Calculated properties

Q: What does MACE-MPA-0 (machine-learned potential) give for AuSrBaP in F-43m (remark: without LO-TO splitting)?
A: The maximum zone-center phonon frequency (no LO-TO splitting) is 133 cm-1.

Task: estimate the PBEsol result for H4NF in P6_3mc (P = 3 GPa).
Answer: atomic volume 9.2 Å^3/atom
When H4NF (P63mc) at ambient pressure is measured, the volume is 10.17 Å³/atom (diffraction).

Task: estimate the HSE06 result for Sc3Hf2ZrIr6 in C2/m.
Answer: electronic density of states near the Fermi level (within about 0.4 eV) 0.320 states/eV per atom and enthalpy of mixing ΔH_mix from the Cmmm end members ScHfIr2 and ScZrIr2 0.045 meV per atom

Q: What does CAM-B3LYP give for GaSnCsF6 in P1 (remark: doubtful: this method may have relaxed the cell to another structure than the given one)?
A: The calculated direct gap Eg,dir is 9.120 eV.

Task: estimate the OFR2 result for SnGaSb in P-3m1 (uniaxially strained by -3% along [1-100]).
Answer: electronic density of states near the Fermi level (within about 0.2 eV) 0.036 states/eV per atom, energy relative to the unstrained structure 5.911 meV per atom and uniaxial tensile stress (negative in compression) -2.006 GPa

Q: What does r2SCAN give for CaAlNbIr2 in I-4m2?
A: The density is 9.386 g/cm³, the average nearest-neighbor distance ⟨dNN⟩ is 2.692 angstrom, the lattice parameter along the a axis is 4.166 angstrom, the lattice parameter c is 11.10 angstrom and the average distance from the Al site to its 4 nearest neighbors is 2.562 angstrom.

Task: estimate the LAK result for CdZnN12 in P1 (remark: doubtful: it includes the strain energy of another functional's geometry).
Answer: formation energy 0.35 eV atom⁻¹

Q: What does r2SCAN give for Zn5Mg3S7Se in P3m1 (remark: without LO-TO splitting)?
A: The maximum zone-center phonon frequency (no LO-TO splitting) is 421 cm-1.

Q: What does TASK give for AlInCu2Se4 in I-4?
A: The calculated direct gap Eg,dir is 1.225 eV.

Q: What does HSE06 give for NaCrTiS4 in Cm (at 10 GPa)?
A: The lattice parameter along the a axis is 12.28 angstrom, the lattice parameter b is 3.387 angstrom, the lattice parameter c is 5.742 angstrom, the density is 3.512 g/cm³, the average nearest-neighbor distance ⟨dNN⟩ is 2.370 angstrom and the distance from chromium to the closest atom in its first coordination shell is 2.336 angstrom.

Task: estimate the r2SCAN result for Sc2AgAsSe2 in I-4m2.
Answer: static dielectric constant ε0 9.9

Task: estimate the BEEF-vdW result for Pd5Ge in C2/m (at the lattice parameters of Cu5Ge).
Answer: electronic density of states near the Fermi level (within about 0.2 eV) 0.689 states/eV per atom

Q: What does MS1 give for AuSn in Fddd?
A: The electronic density of states near the Fermi level (within about 0.2 eV) is 0.471 states/eV per atom and the energy relative to the P63/mmc phase is 69.31 meV per atom.

Task: estimate the r2SCAN result for AlGa2N2As in P3m1.
Answer: density 5.184 g/cm³, average nearest-neighbor distance ⟨dNN⟩ 2.031 angstrom, lattice parameter along the a axis 3.394 angstrom, lattice parameter c 8.650 angstrom and average distance from the As site to its 4 nearest neighbors 2.338 angstrom

Task: estimate the r2SCAN result for CoPtO2 delafossite (+2.25% [0001]/[11-20] shear strain).
Answer: average nearest-neighbor distance ⟨dNN⟩ 1.918 angstrom, distance from cobalt to the closest atom in its first coordination shell 1.890 angstrom and maximum first-shell bond length around cobalt 1.899 angstrom

Task: estimate the PBEsol result for GaPtNb in F-43m.
Answer: bulk modulus 184 GPa

Task: estimate the HSE06+BSE result for AuPO4 in C2/c.
Answer: lowest direct exciton binding energy 1.847 eV and EX (lowest bright state) 2.836 eV

Q: What does HSEsol give for C in Fd-3m (ε_biax = +3% in the (110) plane, all other strains zero)?
A: The calculated electronic band gap is 4.87 eV.
In the lab, unstrained C (diamond, Fd-3m) shows a band gap of 5.4 eV (300 K).

Q: What does r2SCAN give for NiCu2Sn in P4/mmm?
A: The C13 is 113.7 GPa, the C33 is 201.5 GPa, the C44 is 65.35 GPa, the νH is 0.337, the longitudinal sound velocity vl (polycrystalline) is 4.829 km s⁻¹ and the speed of sound (shear waves, polycrystal) is 2.393 km s⁻¹.

Task: estimate the HSE06 result for ZnRbNaS2 in P3m1.
Answer: calculated direct gap Eg,dir 2.072 eV

Task: estimate the r2SCAN+rVV10 result for SnVS2Se2 in P-3m1 (remark: without LO-TO splitting).
Answer: maximum zone-center phonon frequency (no LO-TO splitting) 373 cm-1

Q: What does PBEsol give for stannite-type ZnCu2SiTe4?
A: The softest optical mode frequency at q = 0 (negative if unstable) is 53.70 cm-1.

Task: estimate the SevenNet-l3i5 (machine-learned potential) result for HgCaBaF6 in Imm2.
Answer: atomic volume 16.4 Å^3/atom

Task: estimate the HISS result for Sc3Y2GaN6 in P3m1.
Answer: calculated direct gap Eg,dir 2.933 eV and harmonic mean of the directional hole effective masses 0.398 m₀

Q: What does PET-OMat-S (machine-learned potential) give for BaKAs in F-43m?
A: The atomic volume is 40.6 Å^3/atom.

Task: estimate the M08-SO result for NaLiCdTiO4 in I-4 (+3% biaxial strain in the (001) plane, other dimensions held).
Answer: calculated electronic band gap 6.74 eV

Task: estimate the vdW-DF-cx result for IrPbRbH6 in F-43m.
Answer: softest optical mode frequency at q = 0 (negative if unstable) 45.33 cm-1

Q: What does r2SCAN give for BiLiS2 in R-3m (ε_biax = +1.5% in the (0001) plane, all other strains zero)?
A: The average nearest-neighbor distance ⟨dNN⟩ is 2.787 angstrom, the distance from sulfur to the closest atom in its first coordination shell is 2.770 angstrom and the maximum first-shell bond length around sulfur is 2.840 angstrom.

Q: What does vdW-DF3-opt1 give for SiGe7 in R3 (remark: doubtful: it includes the strain energy of another functional's geometry)?
A: The formation energy is 0.13 eV atom⁻¹.

Q: What does r2SCAN give for Ti2VSi2 in P4/mbm?
A: The density is 4.668 g/cm³, the average nearest-neighbor distance ⟨dNN⟩ is 2.453 angstrom, the lattice parameter along the a axis is 6.446 angstrom, the lattice parameter c is 3.473 angstrom and the average bond length from V to its 4 closest atoms is 2.530 angstrom.

Q: What does r2SCANh give for ScAl2GaN4 in Pmm2 (on the lattice of YAl2GaN4)?
A: The calculated electronic band gap is 3.73 eV.

Q: What does revM06 give for GaAl3P2As2 in Amm2?
A: The calculated direct gap Eg,dir is 3.454 eV.